Relaxed structures from a DFT study of Mn on Si's site in Si (Fd-3m)

They can include metastable forms and reference structures, such as a clean host or a free molecule. Learned potentials proposed many of the starting structures, and made any amorphous part.

A periodic cell (MnSi127, charge +1, atomic moments summing to 2.6 μB), relaxed in r2SCAN with forces of up to 0.10 eV/Å left:
128
Lattice="10.8887 -10.8887 0 10.8887 0 10.8887 0 -10.8887 10.8887" pbc="T T T"
Si 10.166 -8.805 2.085
Si 7.48 -6.119 2.051
Si 4.772 -3.411 2.052
Si 2.087 -0.725 2.087
Si 11.556 -12.941 3.416
Si 8.837 -10.221 3.416
Si 6.122 -7.489 3.402
Si 3.401 -4.767 3.402
Si 10.209 -11.568 4.773
Si 7.478 -8.84 4.774
Si 12.931 -8.847 4.772
Si 4.765 -6.124 4.767
Si 10.202 -6.117 4.773
Si 2.05 -3.412 4.774
Si 7.486 -3.405 4.767
Si 4.773 -0.689 4.774
Si 11.562 -15.655 6.129
Si 8.845 -12.932 6.126
Si 14.288 -12.927 6.131
Si 6.123 -10.215 6.129
Si 11.57 -10.208 6.127
Si 3.4 -7.49 6.122
Si 8.851 -7.489 6.13
Si 6.125 -4.765 6.128
Si 10.208 -14.29 7.488
Si 7.488 -11.57 7.488
Si 12.929 -11.566 7.491
Si 4.767 -8.84 7.485
Si 10.212 -8.85 7.49
Si 15.652 -8.847 7.488
Si 2.05 -6.123 7.485
Si 7.487 -6.125 7.487
Si 12.932 -6.126 7.487
Si 4.765 -3.404 7.487
Si 10.201 -3.408 7.483
Si 7.482 -0.69 7.483
Si 11.553 -18.368 8.843
Si 8.844 -15.65 8.845
Si 6.127 -12.933 8.845
Si 11.569 -12.929 8.848
Si 3.41 -10.224 8.842
Si 8.848 -10.21 8.848
Si 14.291 -10.206 8.849
Si 11.572 -7.487 8.848
Si 14.287 -15.649 8.852
Si 17.009 -12.927 8.853
Si 6.13 -7.49 8.852
Si 8.852 -4.769 8.852
Si 10.205 -17.007 10.211
Si 7.487 -14.291 10.209
Si 12.926 -14.289 10.213
Si 4.771 -11.572 10.21
Si 10.21 -11.568 10.21
Si 15.649 -11.565 10.213
Si 7.49 -8.852 10.212
Si 2.074 -8.816 10.178
Si 12.93 -8.848 10.21
Si 18.368 -8.844 10.209
Si 4.768 -6.122 10.203
Si 10.214 -6.129 10.212
Si 15.652 -6.126 10.209
Si 7.481 -3.409 10.202
Si 12.933 -3.41 10.209
Si 10.166 -0.722 10.168
Mn 11.561 -21.109 11.585
Si 8.837 -18.365 11.559
Si 14.298 -18.368 11.588
Si 6.125 -15.653 11.563
Si 11.566 -15.65 11.572
Si 17.013 -15.654 11.579
Si 3.413 -12.942 11.559
Si 8.848 -12.93 11.568
Si 14.291 -12.93 11.57
Si 19.726 -12.941 11.588
Si 6.128 -10.212 11.571
Si 11.57 -10.209 11.57
Si 17.012 -10.205 11.57
Si 8.849 -7.487 11.57
Si 14.292 -7.486 11.568
Si 11.573 -4.766 11.57
Si 12.928 -17.006 12.933
Si 10.208 -14.288 12.931
Si 15.651 -14.29 12.932
Si 7.491 -11.57 12.931
Si 12.931 -11.569 12.931
Si 18.367 -11.566 12.932
Si 4.772 -8.85 12.932
Si 10.21 -8.848 12.93
Si 15.649 -8.848 12.931
Si 7.489 -6.128 12.931
Si 12.93 -6.129 12.931
Si 10.212 -3.412 12.932
Si 14.303 -21.084 14.305
Si 11.582 -18.365 14.303
Si 17.015 -18.373 14.293
Si 8.85 -15.65 14.291
Si 14.294 -15.651 14.293
Si 19.734 -15.654 14.293
Si 6.13 -12.929 14.291
Si 11.572 -12.93 14.291
Si 17.013 -12.932 14.293
Si 8.848 -10.207 14.291
Si 14.292 -10.21 14.292
Si 11.568 -7.487 14.292
Si 10.211 -11.568 15.649
Si 12.929 -8.85 15.65
Si 15.653 -17.013 15.652
Si 12.931 -14.291 15.652
Si 18.376 -14.291 15.652
Si 15.653 -11.57 15.653
Si 7.487 -8.847 15.651
Si 10.208 -6.126 15.652
Si 17.016 -21.089 17.016
Si 14.295 -18.372 17.015
Si 19.734 -18.373 17.011
Si 11.577 -15.651 17.016
Si 17.014 -15.652 17.012
Si 8.851 -12.928 17.011
Si 14.293 -12.932 17.012
Si 11.569 -10.209 17.011
Si 18.375 -17.013 18.373
Si 15.653 -14.292 18.374
Si 12.931 -11.57 18.369
Si 10.209 -8.847 18.368
Si 19.726 -21.081 19.728
Si 17.012 -18.371 19.733
Si 14.295 -15.654 19.733
Si 11.584 -12.94 19.728

A periodic cell (MnSi127, charge -1, atomic moments summing to 3.5 μB), relaxed in r2SCAN:
128
Lattice="10.8887 -10.8887 0 10.8887 0 10.8887 0 -10.8887 10.8887" pbc="T T T"
Si 10.191 -8.83 2.032
Si 7.485 -6.125 2.031
Si 4.774 -3.413 2.037
Si 2.077 -0.715 2.096
Si 11.594 -12.944 3.419
Si 8.859 -10.204 3.392
Si 6.133 -7.489 3.399
Si 3.406 -4.763 3.406
Si 10.215 -11.571 4.755
Si 7.493 -8.855 4.76
Si 12.934 -8.855 4.755
Si 4.767 -6.13 4.761
Si 10.217 -6.131 4.761
Si 2.037 -3.413 4.776
Si 7.491 -3.406 4.761
Si 4.776 -0.676 4.777
Si 11.57 -15.652 6.124
Si 8.849 -12.923 6.123
Si 14.295 -12.933 6.126
Si 6.126 -10.207 6.12
Si 11.57 -10.209 6.123
Si 3.403 -7.487 6.127
Si 8.849 -7.488 6.121
Si 6.126 -4.766 6.123
Si 10.206 -14.29 7.483
Si 7.482 -11.568 7.487
Si 12.931 -11.57 7.486
Si 4.767 -8.854 7.482
Si 10.209 -8.848 7.486
Si 15.651 -8.845 7.484
Si 2.033 -6.115 7.473
Si 7.488 -6.127 7.484
Si 12.929 -6.121 7.487
Si 4.765 -3.405 7.489
Si 10.214 -3.406 7.483
Si 7.476 -0.673 7.474
Si 11.575 -18.359 8.827
Si 14.292 -15.659 8.845
Si 8.846 -15.649 8.848
Si 11.57 -12.932 8.848
Si 17.019 -12.93 8.845
Si 8.844 -10.205 8.848
Si 14.293 -10.209 8.848
Si 6.122 -7.486 8.844
Si 11.567 -7.483 8.848
Si 8.847 -4.761 8.844
Si 6.115 -12.921 8.854
Si 3.391 -10.193 8.851
Si 10.208 -17.016 10.202
Si 7.481 -14.289 10.207
Si 12.932 -14.296 10.208
Si 4.744 -11.565 10.217
Si 10.207 -11.569 10.207
Si 15.657 -11.571 10.208
Si 2.038 -8.802 10.17
Si 7.481 -8.846 10.209
Si 12.931 -8.846 10.207
Si 18.377 -8.846 10.202
Si 4.768 -6.123 10.212
Si 10.208 -6.119 10.21
Si 15.649 -6.119 10.207
Si 7.485 -3.405 10.212
Si 12.926 -3.382 10.217
Si 10.165 -0.675 10.172
Mn 11.609 -21.132 11.566
Si 8.845 -18.372 11.571
Si 14.287 -18.377 11.554
Si 6.128 -15.656 11.571
Si 11.569 -15.659 11.567
Si 17.013 -15.65 11.564
Si 3.409 -12.936 11.6
Si 8.845 -12.93 11.57
Si 14.294 -12.933 11.568
Si 19.739 -12.925 11.554
Si 6.116 -10.207 11.569
Si 11.569 -10.207 11.568
Si 17.019 -10.208 11.567
Si 8.843 -7.482 11.567
Si 14.291 -7.484 11.57
Si 11.568 -4.755 11.57
Si 12.931 -17.022 12.926
Si 10.209 -14.295 12.928
Si 15.655 -14.294 12.931
Si 7.481 -11.568 12.929
Si 12.931 -11.571 12.928
Si 18.383 -11.57 12.926
Si 4.747 -8.852 12.93
Si 10.205 -8.845 12.928
Si 15.655 -8.848 12.928
Si 7.482 -6.12 12.93
Si 12.929 -6.12 12.93
Si 10.213 -3.385 12.93
Si 14.306 -21.122 14.308
Si 11.565 -18.386 14.281
Si 17.005 -18.376 14.283
Si 8.85 -15.661 14.288
Si 14.288 -15.655 14.287
Si 19.738 -15.643 14.283
Si 6.124 -12.933 14.294
Si 11.568 -12.932 14.29
Si 17.016 -12.927 14.287
Si 8.845 -10.207 14.29
Si 14.292 -10.208 14.29
Si 11.568 -7.483 14.29
Si 7.48 -8.843 15.648
Si 10.205 -6.119 15.649
Si 15.65 -17.014 15.653
Si 12.932 -14.292 15.652
Si 18.375 -14.288 15.653
Si 10.207 -11.569 15.651
Si 15.653 -11.571 15.653
Si 12.93 -8.847 15.652
Si 17.014 -21.096 17.013
Si 14.285 -18.376 17.012
Si 19.735 -18.373 17.008
Si 11.568 -15.653 17.009
Si 17.01 -15.649 17.014
Si 8.847 -12.931 17.016
Si 14.286 -12.924 17.016
Si 11.567 -10.207 17.013
Si 18.373 -17.012 18.374
Si 15.648 -14.287 18.377
Si 12.925 -11.565 18.381
Si 10.204 -8.844 18.372
Si 19.721 -21.103 19.716
Si 17.011 -18.373 19.736
Si 14.282 -15.641 19.742
Si 11.554 -12.919 19.74

A periodic cell (MnSi127, atomic moments summing to 3 μB), relaxed in r2SCAN:
128
Lattice="10.8887 -10.8887 0 10.8887 0 10.8887 0 -10.8887 10.8887" pbc="T T T"
Si 7.48 -6.117 2.037
Si 4.766 -3.404 2.037
Si 10.175 -8.808 2.086
Si 2.069 -0.707 2.062
Si 11.566 -12.931 3.4
Si 8.84 -10.208 3.408
Si 6.125 -7.486 3.397
Si 3.4 -4.762 3.397
Si 10.208 -11.567 4.761
Si 7.481 -8.844 4.766
Si 12.93 -8.845 4.762
Si 4.763 -6.123 4.759
Si 10.208 -6.117 4.768
Si 2.042 -3.401 4.761
Si 7.485 -3.4 4.76
Si 4.764 -0.679 4.762
Si 11.568 -15.648 6.118
Si 8.848 -12.93 6.123
Si 14.29 -12.927 6.121
Si 6.126 -10.21 6.12
Si 11.569 -10.207 6.122
Si 3.402 -7.485 6.123
Si 8.848 -7.485 6.122
Si 6.124 -4.762 6.121
Si 10.21 -14.291 7.484
Si 7.487 -11.568 7.484
Si 12.929 -11.567 7.484
Si 4.773 -8.845 7.476
Si 10.208 -8.846 7.484
Si 15.654 -8.848 7.485
Si 2.042 -6.115 7.476
Si 7.486 -6.123 7.483
Si 12.931 -6.126 7.484
Si 4.764 -3.4 7.482
Si 10.208 -3.41 7.476
Si 7.48 -0.678 7.478
Si 11.574 -18.369 8.84
Si 8.851 -15.653 8.847
Si 14.291 -15.65 8.843
Si 6.126 -12.929 8.846
Si 11.571 -12.93 8.845
Si 17.014 -12.927 8.844
Si 3.412 -10.209 8.836
Si 8.847 -10.207 8.845
Si 14.292 -10.209 8.845
Si 6.126 -7.485 8.844
Si 11.569 -7.486 8.845
Si 8.849 -4.763 8.844
Si 10.213 -17.015 10.208
Si 7.489 -14.29 10.205
Si 12.932 -14.29 10.207
Si 4.767 -11.565 10.206
Si 10.21 -11.567 10.204
Si 15.652 -11.569 10.207
Si 18.38 -8.85 10.21
Si 2.085 -8.814 10.172
Si 7.488 -8.844 10.206
Si 12.93 -8.848 10.205
Si 4.772 -6.115 10.203
Si 10.207 -6.126 10.206
Si 15.653 -6.127 10.207
Si 7.48 -3.407 10.201
Si 12.93 -3.405 10.206
Si 10.181 -0.725 10.171
Mn 11.555 -21.079 11.56
Si 8.843 -18.367 11.57
Si 14.3 -18.366 11.567
Si 11.571 -15.651 11.566
Si 6.124 -15.649 11.564
Si 17.015 -15.65 11.571
Si 3.407 -12.932 11.562
Si 8.849 -12.928 11.566
Si 14.293 -12.93 11.569
Si 19.73 -12.937 11.568
Si 6.127 -10.205 11.566
Si 11.569 -10.208 11.568
Si 17.014 -10.208 11.566
Si 8.847 -7.484 11.569
Si 14.291 -7.487 11.567
Si 11.568 -4.765 11.566
Si 12.932 -17.011 12.927
Si 10.211 -14.289 12.927
Si 15.654 -14.29 12.93
Si 7.488 -11.566 12.927
Si 12.931 -11.569 12.929
Si 18.376 -11.567 12.926
Si 4.766 -8.845 12.926
Si 10.208 -8.846 12.929
Si 15.652 -8.849 12.928
Si 7.486 -6.123 12.93
Si 12.928 -6.126 12.927
Si 10.208 -3.403 12.927
Si 14.294 -21.091 14.288
Si 11.572 -18.362 14.299
Si 17.014 -18.374 14.29
Si 8.849 -15.651 14.287
Si 14.294 -15.652 14.289
Si 19.737 -15.652 14.29
Si 6.123 -12.926 14.285
Si 11.571 -12.929 14.291
Si 17.017 -12.929 14.289
Si 8.848 -10.206 14.291
Si 14.292 -10.208 14.291
Si 11.569 -7.485 14.291
Si 15.655 -11.57 15.65
Si 15.654 -17.013 15.652
Si 12.934 -14.29 15.65
Si 18.376 -14.292 15.652
Si 10.21 -11.567 15.651
Si 7.487 -8.844 15.652
Si 12.931 -8.847 15.652
Si 10.208 -6.124 15.652
Si 17.012 -21.094 17.008
Si 14.293 -18.375 17.012
Si 19.739 -18.375 17.014
Si 11.573 -15.651 17.01
Si 17.016 -15.653 17.014
Si 8.848 -12.928 17.012
Si 14.294 -12.93 17.012
Si 11.57 -10.207 17.014
Si 18.378 -17.015 18.376
Si 15.654 -14.291 18.375
Si 12.932 -11.569 18.371
Si 10.212 -8.847 18.376
Si 19.736 -21.099 19.73
Si 17.018 -18.378 19.737
Si 14.293 -15.654 19.735
Si 11.572 -12.94 19.723

A periodic cell (MnSi53, atomic moments summing to 3 μB), relaxed in r2SCAN:
54
Lattice="8.1665 -8.1665 0 8.1665 0 8.1665 0 -8.1665 8.1665" pbc="T T T"
Si 4.763 -3.406 2.038
Si 7.431 -6.093 2.072
Si 2.087 -0.729 2.07
Si 8.842 -10.226 3.397
Si 6.104 -7.492 3.405
Si 3.397 -4.766 3.401
Si 7.496 -8.841 4.742
Si 10.2 -6.134 4.748
Si 4.752 -6.129 4.765
Si 2.036 -3.416 4.77
Si 7.487 -3.4 4.765
Si 4.767 -0.679 4.765
Si 6.133 -10.2 6.107
Si 11.566 -10.212 6.121
Si 3.4 -7.465 6.144
Si 8.846 -7.49 6.125
Si 6.124 -4.771 6.122
Si 8.866 -12.944 6.151
Si 7.493 -11.559 7.468
Si 10.205 -8.852 7.479
Si 4.777 -8.84 7.469
Si 2.086 -6.095 7.521
Si 7.488 -6.126 7.481
Si 12.915 -6.132 7.475
Si 4.757 -3.411 7.474
Si 10.205 -3.417 7.472
Si 7.419 -0.743 7.514
Si 6.121 -12.928 8.808
Si 11.592 -12.914 8.831
Si 3.41 -10.215 8.808
Si 8.846 -10.211 8.85
Si 14.255 -10.248 8.841
Si 6.131 -7.49 8.85
Si 11.56 -7.49 8.849
Si 8.846 -4.766 8.849
Mn 8.83 -15.67 8.861
Si 10.222 -11.565 10.195
Si 7.489 -8.85 10.207
Si 12.922 -8.856 10.196
Si 4.777 -6.113 10.193
Si 10.202 -6.129 10.205
Si 7.477 -3.411 10.199
Si 11.581 -15.639 11.559
Si 8.858 -12.927 11.557
Si 14.302 -12.94 11.584
Si 6.124 -10.21 11.569
Si 11.56 -10.199 11.582
Si 8.846 -7.491 11.577
Si 12.931 -11.568 12.922
Si 7.499 -6.13 12.948
Si 10.205 -8.836 12.95
Si 14.296 -15.66 14.308
Si 11.564 -12.94 14.275
Si 8.84 -10.204 14.311

A periodic cell (MnSi53, charge +1, net moment 2 μB), relaxed in HSE06:
54
Lattice="8.1665 -8.1665 0 8.1665 0 8.1665 0 -8.1665 8.1665" pbc="T T T"
Si 7.394 -6.025 2.125
Si 4.764 -3.403 2.055
Si 2.139 -0.774 2.126
Si 8.827 -10.233 3.42
Si 6.101 -7.501 3.42
Si 3.394 -4.772 3.404
Si 7.493 -8.839 4.76
Si 4.752 -6.118 4.772
Si 10.206 -6.13 4.762
Si 2.048 -3.413 4.774
Si 7.479 -3.391 4.77
Si 4.775 -0.686 4.771
Si 8.819 -12.934 6.118
Si 6.128 -10.203 6.114
Si 11.569 -10.207 6.131
Si 3.397 -7.509 6.119
Si 8.847 -7.484 6.127
Si 6.126 -4.765 6.13
Si 2.086 -6.077 7.426
Si 7.436 -0.733 7.415
Si 7.489 -11.553 7.473
Si 4.777 -8.842 7.472
Si 10.208 -8.843 7.477
Si 7.488 -6.124 7.479
Si 12.919 -6.126 7.475
Si 4.764 -3.404 7.48
Si 10.209 -3.415 7.474
Si 6.109 -12.91 8.81
Si 11.575 -12.924 8.845
Si 3.422 -10.224 8.811
Si 8.846 -10.201 8.842
Si 14.283 -10.215 8.844
Si 6.131 -7.488 8.842
Si 11.565 -7.484 8.842
Si 8.849 -4.767 8.842
Mn 8.836 -15.663 8.94
Si 10.209 -11.56 10.188
Si 7.491 -8.843 10.199
Si 12.929 -8.842 10.189
Si 4.772 -6.124 10.188
Si 10.207 -6.125 10.197
Si 7.488 -3.405 10.188
Si 11.596 -15.63 11.584
Si 8.873 -12.904 11.585
Si 14.286 -12.921 11.555
Si 6.133 -10.198 11.568
Si 11.579 -10.211 11.554
Si 8.849 -7.484 11.563
Si 12.932 -11.566 12.92
Si 10.215 -8.849 12.901
Si 7.482 -6.12 12.901
Si 14.294 -15.624 14.282
Si 11.57 -12.931 14.281
Si 8.879 -10.206 14.281

A periodic cell (MnSi53, charge -1, net moment 4 μB), relaxed in HSE06:
54
Lattice="8.1665 -8.1665 0 8.1665 0 8.1665 0 -8.1665 8.1665" pbc="T T T"
Si 4.764 -3.403 2.025
Si 7.471 -6.107 2.141
Si 2.065 -0.69 2.143
Si 8.843 -10.221 3.424
Si 6.108 -7.491 3.425
Si 3.404 -4.762 3.404
Si 7.483 -8.849 4.77
Si 4.757 -6.132 4.762
Si 10.217 -6.116 4.775
Si 2.034 -3.409 4.762
Si 7.493 -3.399 4.759
Si 4.768 -0.674 4.759
Si 8.874 -12.938 6.114
Si 6.121 -10.212 6.136
Si 11.578 -10.218 6.12
Si 3.397 -7.459 6.112
Si 8.848 -7.484 6.133
Si 6.114 -4.755 6.12
Si 7.463 -0.696 7.436
Si 7.501 -11.582 7.47
Si 10.217 -8.853 7.477
Si 4.752 -8.831 7.469
Si 2.052 -6.119 7.454
Si 7.48 -6.115 7.478
Si 12.946 -6.137 7.469
Si 4.761 -3.405 7.498
Si 10.196 -3.385 7.47
Si 6.152 -12.956 8.84
Si 11.561 -12.94 8.797
Si 3.379 -10.179 8.84
Si 8.851 -10.214 8.847
Si 14.296 -10.2 8.796
Si 6.12 -7.483 8.846
Si 11.576 -7.486 8.846
Si 8.846 -4.754 8.846
Mn 8.833 -15.668 8.875
Si 10.222 -11.585 10.187
Si 12.95 -8.853 10.186
Si 7.487 -8.847 10.198
Si 4.75 -6.112 10.187
Si 10.209 -6.122 10.199
Si 7.479 -3.379 10.186
Si 11.59 -15.639 11.593
Si 8.86 -12.914 11.59
Si 14.297 -12.928 11.552
Si 6.124 -10.21 11.567
Si 11.57 -10.203 11.552
Si 8.848 -7.485 11.569
Si 12.934 -11.565 12.913
Si 10.214 -8.848 12.923
Si 7.485 -6.119 12.923
Si 14.292 -15.674 14.27
Si 11.579 -12.919 14.303
Si 8.824 -10.204 14.273

A periodic cell (MnSi53, charge -2, net moment 5 μB), relaxed in HSE06:
54
Lattice="8.1665 -8.1665 0 8.1665 0 8.1665 0 -8.1665 8.1665" pbc="T T T"
Si 4.769 -3.408 2.032
Si 7.445 -6.072 2.068
Si 2.109 -0.739 2.078
Si 8.882 -10.214 3.406
Si 6.122 -7.447 3.404
Si 3.402 -4.761 3.422
Si 7.493 -8.839 4.729
Si 10.208 -6.125 4.733
Si 4.752 -6.147 4.772
Si 2.018 -3.413 4.776
Si 7.506 -3.395 4.77
Si 4.771 -0.66 4.771
Si 8.877 -12.945 6.136
Si 6.133 -10.198 6.112
Si 11.58 -10.22 6.125
Si 3.387 -7.454 6.136
Si 8.848 -7.482 6.116
Si 6.11 -4.753 6.122
Si 7.485 -11.58 7.467
Si 4.751 -8.846 7.468
Si 10.212 -8.848 7.474
Si 2.018 -6.146 7.482
Si 7.482 -6.117 7.476
Si 12.945 -6.119 7.468
Si 4.761 -3.405 7.51
Si 10.211 -3.385 7.468
Si 7.492 -0.67 7.457
Si 11.546 -12.949 8.797
Si 8.845 -10.214 8.844
Si 14.306 -10.187 8.794
Si 6.116 -7.486 8.844
Si 11.578 -7.481 8.842
Si 8.85 -4.752 8.844
Mn 8.841 -15.683 8.947
Si 6.117 -12.919 8.863
Si 3.424 -10.226 8.865
Si 10.209 -11.59 10.192
Si 7.483 -8.847 10.204
Si 12.96 -8.839 10.19
Si 4.739 -6.121 10.191
Si 10.211 -6.121 10.204
Si 7.489 -3.37 10.188
Si 14.299 -12.93 11.542
Si 11.568 -10.198 11.543
Si 11.58 -15.68 11.574
Si 8.818 -12.922 11.573
Si 6.123 -10.209 11.586
Si 8.846 -7.483 11.578
Si 12.934 -11.564 12.903
Si 10.217 -8.849 12.931
Si 7.48 -6.114 12.932
Si 14.299 -15.677 14.293
Si 11.567 -12.93 14.279
Si 8.82 -10.196 14.292

A periodic cell (MnSi53, charge +3, net moment 4 μB), relaxed in HSE06 with forces of up to 0.14 eV/Å left:
54
Lattice="8.1665 -8.1665 0 8.1665 0 8.1665 0 -8.1665 8.1665" pbc="T T T"
Si 4.748 -3.386 2.09
Si 2.186 -0.823 2.111
Si 7.171 -5.808 2.315
Si 8.844 -10.242 3.4
Si 6.077 -7.545 3.423
Si 3.382 -4.779 3.401
Si 7.515 -8.85 4.756
Si 10.219 -6.156 4.756
Si 4.74 -6.112 4.789
Si 2.054 -3.42 4.79
Si 7.468 -3.388 4.779
Si 4.788 -0.691 4.789
Si 8.827 -12.946 6.122
Si 6.135 -10.216 6.081
Si 11.575 -10.209 6.126
Si 3.393 -7.536 6.119
Si 8.85 -7.487 6.111
Si 6.124 -4.766 6.126
Si 2.094 -6.099 7.434
Si 7.455 -0.744 7.421
Si 7.51 -11.535 7.465
Si 4.805 -8.852 7.462
Si 10.212 -8.844 7.474
Si 7.495 -6.131 7.476
Si 12.903 -6.143 7.468
Si 4.77 -3.408 7.49
Si 10.217 -3.445 7.461
Si 6.082 -12.879 8.755
Si 11.579 -12.939 8.833
Si 3.439 -10.243 8.76
Si 8.848 -10.187 8.83
Si 14.296 -10.216 8.837
Si 6.135 -7.487 8.822
Si 11.551 -7.479 8.834
Si 8.846 -4.769 8.824
Mn 8.762 -15.581 9.091
Si 10.226 -11.545 10.166
Si 12.912 -8.854 10.17
Si 7.492 -8.836 10.201
Si 4.78 -6.134 10.194
Si 10.2 -6.124 10.201
Si 7.495 -3.414 10.195
Si 14.301 -12.938 11.541
Si 11.581 -10.214 11.546
Si 8.847 -7.482 11.549
Si 11.608 -15.651 11.564
Si 8.923 -12.888 11.578
Si 6.143 -10.185 11.563
Si 12.94 -11.577 12.905
Si 10.214 -8.848 12.893
Si 7.49 -6.124 12.916
Si 11.58 -12.94 14.249
Si 14.308 -15.625 14.288
Si 8.905 -10.206 14.276

A periodic cell (MnSi53, charge -3, net moment 2 μB), relaxed in HSE06 with forces of up to 0.14 eV/Å left:
54
Lattice="8.1665 -8.1665 0 8.1665 0 8.1665 0 -8.1665 8.1665" pbc="T T T"
Si 4.762 -3.4 2.003
Si 7.505 -6.158 2.133
Si 2.034 -0.642 2.156
Si 8.841 -10.209 3.426
Si 6.118 -7.492 3.433
Si 3.402 -4.758 3.396
Si 4.759 -6.136 4.746
Si 2.032 -3.406 4.743
Si 7.495 -3.399 4.742
Si 4.776 -0.678 4.749
Si 7.481 -8.851 4.783
Si 10.221 -6.111 4.786
Si 8.878 -12.933 6.108
Si 11.57 -10.215 6.112
Si 3.404 -7.453 6.109
Si 8.848 -7.483 6.143
Si 6.121 -4.764 6.109
Si 6.118 -10.211 6.158
Si 2.076 -6.101 7.429
Si 7.443 -0.704 7.429
Si 7.503 -11.584 7.471
Si 10.223 -8.86 7.479
Si 4.745 -8.829 7.481
Si 7.477 -6.11 7.481
Si 12.952 -6.137 7.482
Si 4.762 -3.408 7.486
Si 10.193 -3.378 7.476
Mn 8.85 -15.67 8.806
Si 6.165 -12.962 8.85
Si 11.562 -12.941 8.8
Si 8.857 -10.223 8.848
Si 14.293 -10.203 8.796
Si 6.111 -7.475 8.848
Si 11.582 -7.496 8.848
Si 8.835 -4.744 8.85
Si 3.36 -10.17 8.853
Si 10.222 -11.586 10.197
Si 7.488 -8.854 10.18
Si 12.954 -8.851 10.191
Si 4.745 -6.113 10.197
Si 10.209 -6.117 10.187
Si 7.48 -3.381 10.195
Si 11.581 -15.638 11.609
Si 8.858 -12.935 11.587
Si 14.292 -12.929 11.572
Si 6.125 -10.211 11.563
Si 11.57 -10.2 11.569
Si 8.845 -7.487 11.558
Si 12.933 -11.567 12.931
Si 10.208 -8.84 12.926
Si 7.489 -6.126 12.927
Si 14.288 -15.68 14.271
Si 11.577 -12.917 14.332
Si 8.813 -10.202 14.272

A periodic cell (MnSi53, charge -3, net moment 4 μB), relaxed in HSE06:
54
Lattice="8.1665 -8.1665 0 8.1665 0 8.1665 0 -8.1665 8.1665" pbc="T T T"
Si 4.765 -3.401 2.026
Si 7.452 -6.085 2.064
Si 2.086 -0.715 2.067
Si 8.879 -10.209 3.403
Si 6.126 -7.456 3.404
Si 3.401 -4.763 3.417
Si 7.499 -8.836 4.735
Si 10.201 -6.128 4.737
Si 4.756 -6.148 4.76
Si 2.017 -3.409 4.764
Si 7.51 -3.398 4.762
Si 4.769 -0.658 4.759
Si 8.878 -12.935 6.135
Si 6.131 -10.195 6.115
Si 11.581 -10.22 6.128
Si 3.399 -7.457 6.132
Si 8.849 -7.482 6.136
Si 6.112 -4.753 6.127
Si 7.47 -0.692 7.445
Si 7.486 -11.574 7.472
Si 10.212 -8.853 7.472
Si 4.757 -8.843 7.477
Si 2.05 -6.119 7.459
Si 7.482 -6.115 7.473
Si 12.942 -6.127 7.476
Si 4.763 -3.404 7.504
Si 10.208 -3.394 7.47
Si 11.557 -12.941 8.809
Si 14.303 -10.198 8.808
Mn 8.84 -15.664 8.885
Si 6.12 -12.922 8.873
Si 3.409 -10.215 8.872
Si 8.853 -10.215 8.855
Si 6.122 -7.478 8.855
Si 11.571 -7.489 8.852
Si 8.845 -4.756 8.853
Si 10.216 -11.587 10.195
Si 7.487 -8.846 10.195
Si 12.954 -8.845 10.187
Si 4.744 -6.119 10.192
Si 10.207 -6.124 10.197
Si 7.484 -3.38 10.192
Si 11.574 -15.676 11.575
Si 8.82 -12.925 11.573
Si 14.298 -12.934 11.562
Si 6.129 -10.207 11.584
Si 11.569 -10.197 11.561
Si 8.846 -7.486 11.575
Si 12.931 -11.567 12.908
Si 10.209 -8.845 12.929
Si 7.488 -6.122 12.93
Si 14.292 -15.679 14.293
Si 11.567 -12.939 14.286
Si 8.818 -10.205 14.295

A periodic cell (MnSi53, charge +3, net moment 2 μB), relaxed in HSE06:
54
Lattice="8.1665 -8.1665 0 8.1665 0 8.1665 0 -8.1665 8.1665" pbc="T T T"
Si 7.344 -5.972 2.15
Si 4.765 -3.401 2.07
Si 2.191 -0.827 2.15
Si 8.823 -10.236 3.41
Si 6.097 -7.503 3.407
Si 3.397 -4.771 3.403
Si 7.492 -8.837 4.766
Si 4.752 -6.122 4.792
Si 10.206 -6.13 4.766
Si 2.045 -3.415 4.792
Si 7.483 -3.392 4.789
Si 4.775 -0.683 4.788
Si 8.816 -12.939 6.115
Si 6.127 -10.204 6.09
Si 11.572 -10.211 6.12
Si 3.394 -7.511 6.115
Si 8.849 -7.484 6.11
Si 6.121 -4.76 6.121
Si 2.071 -6.092 7.437
Si 7.447 -0.723 7.422
Si 7.487 -11.545 7.474
Si 4.785 -8.844 7.474
Si 10.21 -8.843 7.492
Si 7.489 -6.124 7.49
Si 12.913 -6.123 7.474
Si 4.763 -3.402 7.504
Si 10.211 -3.423 7.474
Si 6.092 -12.893 8.786
Si 11.565 -12.934 8.819
Si 3.439 -10.241 8.785
Si 8.847 -10.202 8.824
Si 14.293 -10.207 8.823
Si 6.13 -7.487 8.825
Si 11.567 -7.48 8.826
Si 8.85 -4.767 8.825
Mn 8.833 -15.667 9.004
Si 10.214 -11.563 10.195
Si 7.486 -8.847 10.214
Si 12.931 -8.845 10.197
Si 4.766 -6.121 10.195
Si 10.21 -6.121 10.215
Si 7.486 -3.404 10.198
Si 14.293 -12.931 11.534
Si 11.571 -10.204 11.535
Si 8.847 -7.485 11.543
Si 11.599 -15.628 11.574
Si 8.877 -12.898 11.575
Si 6.133 -10.199 11.57
Si 12.932 -11.568 12.916
Si 10.214 -8.845 12.914
Si 7.484 -6.122 12.914
Si 14.299 -15.623 14.278
Si 11.57 -12.93 14.259
Si 8.882 -10.201 14.277
